DFT results

According to HSE06, Ca2RuO4 (Cmce) (at 16 GPa) has a largest atomic spin magnetic moment of 1.483 μB. As measured, Ca2RuO4 (S-Pbca (insulating)) at ambient pressure has an ordered moment of 1.3 μB (for Ru, neutron powder diffraction).
At the PBEsol+U+SOC level, half-Heusler ErNiSb (F4̄3m, #216) shows a largest atomic spin magnetic moment of 2.848 μB and a maximum on-site orbital magnetic moment (absolute value) of 3.203 μB.
According to r²SCAN, VCu₃ (Pm3̄m, #221) has a largest atomic spin magnetic moment of 2.378 μB.
According to HSE06+D3(BJ), eriochalcite (H₄CuO₂Cl₂) (under an applied pressure of 7.5 GPa) has a largest atomic spin magnetic moment of 0.735 μB.
According to WC, CrAlF₆ (R3̄, #148) has a largest atomic spin magnetic moment of 2.697 μB, a MCA energy (positive for easy-axis anisotropy) of -0.002 meV/atom, a magnetocrystalline anisotropy energy per unit volume (positive values favor an easy axis) of -0.023 MJ/m³ and a mL (most magnetic element) of -0.045 μB.
At the HSE06 level, CaMgV4O10 (Amm2) shows a largest atomic spin magnetic moment of 0.781 μB.
According to r²SCAN, EuHCl (P4/nmm) (+0.5% uniaxial strain along [110]) has a largest atomic spin magnetic moment of 6.805 μB, a strain energy per atom of 0.106 meV/atom and a uniaxial stress (+ tensile, − compressive) of 0.364 GPa.
According to LDA, RbCrSe₂ (R3̄m, #166) (moments aligned in the same direction) has a largest atomic spin magnetic moment of 2.861 μB.
According to PBEsol, BaNiO₂ (P3₁21, #152) (using the BaZnO₂ cell parameters) has a largest atomic spin magnetic moment of 1.423 μB.
According to vdW-DF2, MnZnCr₃AlSe₈ (R3m, #160) has a largest atomic spin magnetic moment of 4.085 μB.
At the HSE06 level, Eu3HgSTe3 (R3m) (+3% biaxial strain in the (11-20) plane, other dimensions held) shows a largest atomic spin magnetic moment of 6.969 μB.
At the LDA level, Cr₄AgHgSe₈ (F4̄3m, #216) (noncoplanar tetrahedral spin state) shows a largest atomic spin magnetic moment of 2.667 μB and a total energy with respect to the solution started from parallel spins of 81.17 meV per Cr atom.
According to HSE06, LaGdO₃ (P2/c, #13) has a largest atomic spin magnetic moment of 6.920 μB.
At the PBEsol+SOC level, CrBiO3 (Pm-3m) shows a largest atomic spin magnetic moment of 2.443 μB and a maximum on-site orbital magnetic moment (absolute value) of 0.063 μB. In the lab, CrBiO3 (C2/c) shows an ordered moment of 2.55 μB (for Cr, by neutron diffraction).
According to vdW-DF-cx, Sc₄CoPt₃ (Pmm2, #25) (remark: doubtful: the smearing may have much effect on the result) has a largest atomic spin magnetic moment of 0.002 μB.
According to r²SCAN, a free-standing 2D crystal of CrOCl (uniaxial ΔL/L0 = -0.5% along the in-plane direction orthogonal to a shortest lattice vector) has a largest atomic spin magnetic moment of 2.914 μB, a strain energy per atom of 0.387 meV/atom and a 2D uniaxial stress σ (positive in tension) of -0.997 N/m.
According to WC, FeSi (P6₃/mmc, #194) (NiAs-type starting geometry) (remark: doubtful) has a largest atomic spin magnetic moment of 0.340 μB.
According to LAK, Sr₂CrTaO₆ (P4/mcc, #124) (remark: not the ground state) has a largest atomic spin magnetic moment of 2.783 μB.
At the HSE03 level, CuMoO₄ (Cmcm, #63) (+0.8% axial strain in the [100] direction) shows a largest atomic spin magnetic moment of 0.767 μB.
At the HSE06 level, FeBi2F8 (C2/m) shows a largest atomic spin magnetic moment of 3.595 μB.
According to HSE06, La2MnZnAs2S2 (P-4m2) (+1% biaxial strain in the (100) plane) has a largest atomic spin magnetic moment of 4.245 μB.
According to HSE06, paramelaconite (Cu₄O₃) (-1.5% axial strain in the [100] direction) has a largest atomic spin magnetic moment of 0.726 μB. In experiments on unstrained Cu4O3 (I41/amd), the ordered moment is 0.46 μB (single crystal, for Cu, single-crystal neutron diffraction).
At the PBEsol+U level, GdTaO₄ (P2/c, #13) shows a largest atomic spin magnetic moment of 6.848 μB.
At the PBEsol level, Y2ScTiO6 (R-3) shows a largest atomic spin magnetic moment of 0.677 μB.
At the HSE06 level, Cu₃Sn₄GeO₈ (Pm, #6) (under an applied pressure of 3 GPa) shows a largest atomic spin magnetic moment of 0.574 μB.
According to rev-vdW-DF2, MnI₃ (P6₃/mcm, #193) has a largest atomic spin magnetic moment of 3.706 μB.
According to HSE06, MnSn2O2Cl2 (C2/m) (spins 120° spiral) has a largest atomic spin magnetic moment of 4.544 μB and an energy relative to the ferromagnetically initialized state of -8.602 meV per Mn atom.
At the HSE06 level, Ba₂LaRuO₆ (R3̄, #148) (+1.6% [11̄00] uniaxial strain, lateral dimensions fixed) shows a largest atomic spin magnetic moment of 2.202 μB, a strain energy per atom of 2.008 meV/atom and a uniaxial stress (+ tensile, − compressive) of 3.020 GPa. Measurements on unstrained Ba2LaRuO6 (P-1) find an ordered moment of 1.96 μB (powder, for Ru, neutron diffraction).
At the r2SCAN+rVV10 level, Cr₂S₂ClI (Pmm2, #25) shows a largest atomic spin magnetic moment of 3.078 μB.
At the WC level, CuMnGaS₃ (P1, #1) (90° spiral spin structure) shows a largest atomic spin magnetic moment of 4.273 μB and an energy relative to the ferromagnetically initialized state of -10.43 meV per Mn atom.
At the HSE06 level, a free-standing 2D crystal of AmOBr (under an in-plane biaxial strain of +0.75%) shows a largest atomic spin magnetic moment of 5.366 μB.
According to WC, Sr₂NiF₆ (P3̄m1, #164) has a largest atomic spin magnetic moment of 1.638 μB.